crystal, functional, volume [Å³/atom], measured
B1 YTe, GGA-PBEsol, 28.1, volume 28.57 Å³/atom (diffraction)